Calculated properties

PbSi3 (#115)
functional: MS-PBEl
volume: 24.5 Å³ per atom

Zr2AgAuZn2 (#187), P = 7.5 GPa
functional: HISS
calculated band gap: 0.00 eV

ordered PbCdS1.5Te0.5 (#8), uniaxial strain ε = +0.8% along [010]
functional: HSE06
longest distance from Te to its first shell of neighbours: 3.452 Å
mean transverse strain: -0.295 %

TiPtAu (#129)
functional: WC
density of states within about 0.2 eV of the Fermi level: 0.434 states/eV per atom

ZrVSn (#139)
functional: r2SCAN
lattice constant a: 3.937 Å
lattice constant c: 15.16 Å
density: 7.372 g/cm³
mean distance to the nearest neighbour: 2.802 Å
mean distance from Zr to its 5 nearest neighbours: 2.895 Å

MnRu2Sn (#123)
functional: r2SCAN
lattice constant a: 4.363 Å
lattice constant c: 3.151 Å
density: 10.40 g/cm³
mean distance to the nearest neighbour: 2.691 Å
mean distance from Ru to its 14 nearest neighbours: 2.870 Å

BaMg2O3 (#71), P = 4 GPa
functional: PET-OMAD-S (machine-learned potential)
volume: 12.8 Å³ per atom

RbNaLi2Te2 (P4mm)
functional: TASK
mean electron mass: 0.35 electron masses

LiHgBiF6 (P3), +0.5% uniaxial strain along [0001]
functional: r2SCAN
energy relative to the unstrained cell: 0.073 meV/atom
uniaxial stress, positive in tension: 0.396 GPa

ordered Sn0.4Si0.1Ge0.5 (#160)
functional: r2SCAN+SOC
calculated band gap: 0.00 eV

W2SnS4Se2 (P3m1)
functional: optB88-vdW
remark: doubtful: it includes the strain energy of another functional's geometry
energy of formation: -0.54 eV per atom

HgZn4STe4 (R3m), +1% uniaxial strain along [1-100]
functional: PBEsol+D3(BJ)
volume: 26.2 Å³ per atom

ordered Cs0.75Rb0.25O (#5)
functional: PBEsol
mean electron mass: 1.34 electron masses

Al3PSb2 (#156)
functional: vdW-DF3-opt1
energy of formation: -0.27 eV per atom

CsRb2Au3As2 (#166)
functional: PET-OMAD-S+D3(BJ) (machine-learned potential)
bulk modulus: 29 GPa

Sr2Co3Ge (#166)
functional: r2SCAN
remark: doubtful: it relaxed to a cell whose proportions differ from the given one's by over 8%
elastic constant C13: 31.10 GPa
elastic constant C33: 80.82 GPa
elastic constant C44: 9.84 GPa
largest spin moment on one atom: 1.832 μB
Poisson's ratio (Hill average): 0.340
longitudinal speed of sound in a polycrystal: 3.779 km/s

ordered Sn0.25Si0.75 (#166), (0001) in-plane biaxial strain of -1.5%
functional: rVV10
calculated band gap: 0.00 eV

Be2Nb (#191)
functional: PBEsol+DMFT
calculated band gap: 0.00 eV
observed: Be2Nb (cubic, Fd-3m): band gap = 0 eV (a metal, no gap)

LaTi2Mn3 (#123)
functional: PBEsol
volume: 15.7 Å³ per atom

Ga2NSb (#8)
functional: HSE06
volume: 19.6 Å³ per atom

Li3TaSe3S (#8)
functional: HSE06
density: 4.018 g/cm³
mean distance to the nearest neighbour: 2.394 Å
lattice constant a: 8.258 Å
lattice constant b: 8.302 Å
lattice constant c: 6.989 Å
β of the conventional cell: 125.7 °

LaNaOSe (#129), constrained to the LaAgOSe lattice
functional: HSE06
calculated band gap: 3.84 eV

ordered In0.2Al0.8Sb (#44), ε_biax = +3% in the (001) plane, all other strains zero
functional: PBEsol
energy relative to the unstrained cell: 18.25 meV/atom
mean in-plane stress, positive in tension: 3.029 GPa

kesterite-type Cu2ZnSnS4, (001) in-plane biaxial strain of +2.4%
functional: PBEsol
lowest optical phonon at the zone centre (negative if imaginary): 75.69 cm⁻¹
mean lattice thermal conductivity at 300 K: 10.20 W/(m K)
lattice thermal conductivity across the c axis at 300 K: 10.44 W/(m K)
lattice thermal conductivity along the c axis at 300 K: 9.711 W/(m K)
mean lattice thermal conductivity at 300 K with a single isotope of each element: 10.34 W/(m K)
observed: unstrained Cu2ZnSnS4 (I-4): thermal conductivity = 5.1 W/(m K) (single crystal, 295 K, 3-omega method), thermal conductivity = 4.72 W/(m K) (300 K)

AuPN2 (#122)
functional: BLYP
remark: without LO-TO splitting
top optical phonon: 975 cm⁻¹

ordered CaAuP0.5As0.5 (#156), P = 4 GPa
functional: HSE06
volume: 20.5 Å³ per atom

Pb3MgSe4 (#123)
functional: HISS
mean electron mass: 0.15 electron masses

α-TiNBr (Pmmn)
functional: HSE06+D3(BJ)
calculated smallest direct gap: 1.602 eV

ordered Ba0.5Ca0.5Mo2O4 (#38), uniaxial strain ε = +3.6% along [001]
functional: HSE06
calculated band gap: 0.00 eV

ordered AgGeSiAs2.5P0.5 (#1)
functional: r2SCAN
energy of formation: -0.01 eV per atom

Ti3SiC (#221)
functional: PET-OMat-S (machine-learned potential)
shear modulus (Hill average): 52.45 GPa
Young's modulus (Hill average): 141.3 GPa
elastic constant C11: 243.7 GPa
elastic constant C12: 109.5 GPa
elastic constant C44: 44.44 GPa
Poisson's ratio (Hill average): 0.347

ScTiSnN (#186)
functional: PBEsol+DMFT
calculated band gap: 0.00 eV